CsLa2PS2 (P63/mmc), (0001) surface
functional: r²SCAN+rVV10
EA (semi-local DFT): 0.21 eV
semilocal ionization energy: 1.63 eV

GaGeH₃CO₃(001) surface (P1̄)
functional: r²SCAN+rVV10
EA (semi-local DFT): 2.41 eV
semilocal ionization energy: 6.58 eV

zinc oxide(101̄0) surface
functional: r²SCAN
EA (semi-local DFT): 4.93 eV
semilocal ionization energy: 6.17 eV
experimental value: electron affinity = 4.6 eV ((10-10) face), ionisation energy = 7.82 eV ((10-10) face)

SrAu2SnSe4 (I222), (001) surface
functional: r²SCAN+rVV10
remark: the crystal distorts in a learned potential
EA (semi-local DFT): 4.76 eV
semilocal ionization energy: 5.62 eV

SrGe₄O₉(101̄0) surface (P321)
functional: r²SCAN
remark: a learned potential puts a cut that couldn't be used 0.25 J/m² lower
EA (semi-local DFT): 4.27 eV
semilocal ionization energy: 8.33 eV

Gd2TiO5 (P21/c), (100) surface
functional: r²SCAN
remark: about 0.8 eV more on a face of like energy
EA (semi-local DFT): 2.01 eV
semilocal ionization energy: 6.48 eV

MoBi₆O₉Cl₆(001) surface (C2/m)
functional: r²SCAN+rVV10
EA (semi-local DFT): 6.95 eV
semilocal ionization energy: 8.33 eV

lithium holmium scandium telluride Li₄Ho₃ScTe₈ (P3m1), (112̄0) slab
functional: r²SCAN+rVV10
remark: 4f levels left out
EA (semi-local DFT): 3.12 eV
semilocal ionization energy: 4.49 eV

Mg3ZnTe4 (Pmn21), (010) surface
functional: r²SCAN+rVV10
EA (semi-local DFT): 3.33 eV
semilocal ionization energy: 6.05 eV

Mg9Zn2O10(OH)F (P21/m), (001) surface
functional: r²SCAN+rVV10
EA (semi-local DFT): 0.57 eV
semilocal ionization energy: 4.66 eV

calcium tin fluoride CaSnF₆ (P4₂/m), (102) slab
functional: r²SCAN+rVV10
EA (semi-local DFT): 4.59 eV
semilocal ionization energy: 10.31 eV

beta-lithium orthotantalate(010) surface
functional: r²SCAN
EA (semi-local DFT): 1.37 eV
semilocal ionization energy: 6.57 eV

CuBC4N4 (P-43m), (110) surface
functional: r²SCAN+rVV10
EA (semi-local DFT): 3.86 eV
semilocal ionization energy: 7.32 eV

ordered AlGe₀.₇₅Si₀.₂₅SbO₆(100) surface (Pmm2)
functional: r²SCAN+rVV10
EA (semi-local DFT): 5.44 eV
semilocal ionization energy: 8.28 eV

8H-silicon carbide(112̄0) surface (P6₃mc)
functional: r²SCAN+rVV10
EA (semi-local DFT): 4.08 eV
semilocal ionization energy: 6.18 eV
experimental value: SiC (6H, P63mc): electron affinity = 3.7 eV (300 K); SiC (cubic, F-43m): ionisation energy = 7 eV (photoemission threshold)

Dy6OsO12 (R-3), (0001) surface
functional: r²SCAN+rVV10
remark: 4f levels left out
EA (semi-local DFT): 4.77 eV
semilocal ionization energy: 4.96 eV

Li2Cr2O7 (P-1), (10-1) surface
functional: r²SCAN+rVV10
remark: about 0.7 eV less on a face of like energy; a learned potential puts a cut that couldn't be used 0.12 J/m² lower
EA (semi-local DFT): 5.97 eV
semilocal ionization energy: 8.59 eV

SnCdCu₂TeSe₃(001) surface (Cm)
functional: r²SCAN+rVV10
remark: from the mean of two faces 0.3 eV apart
EA (semi-local DFT): 4.73 eV
semilocal ionization energy: 4.83 eV

NaSr5Ca2MnMo7O32 (P2), (010) surface
functional: r²SCAN+rVV10
EA (semi-local DFT): 6.05 eV
semilocal ionization energy: 7.36 eV

ordered Ba₀.₇₅Sr₀.₂₅TiO₃(310) surface (I4mm)
functional: r²SCAN+rVV10
remark: a learned potential puts a cut that couldn't be used 0.13 J/m² lower
EA (semi-local DFT): 3.59 eV
semilocal ionization energy: 5.83 eV

MgBeS2 (I-42d), (110) surface
functional: r²SCAN+rVV10
EA (semi-local DFT): 2.97 eV
semilocal ionization energy: 6.54 eV

Sr3AlO4F (Pnma), (010) surface
functional: r²SCAN+rVV10
remark: about 0.4 eV more on a face of like energy
EA (semi-local DFT): -1.50 eV
semilocal ionization energy: 3.50 eV

luzonite Ga3AlAs4 (P-43m), (110) surface
functional: r²SCAN+rVV10
EA (semi-local DFT): 3.92 eV
semilocal ionization energy: 5.27 eV

barium ruthenium oxide Ba₃RuO₆ (P2₁/c), (111̄) slab
functional: r²SCAN+rVV10
remark: from the mean of two faces 0.6 eV apart; about 0.7 eV more on a face of like energy
EA (semi-local DFT): 3.73 eV
semilocal ionization energy: 3.84 eV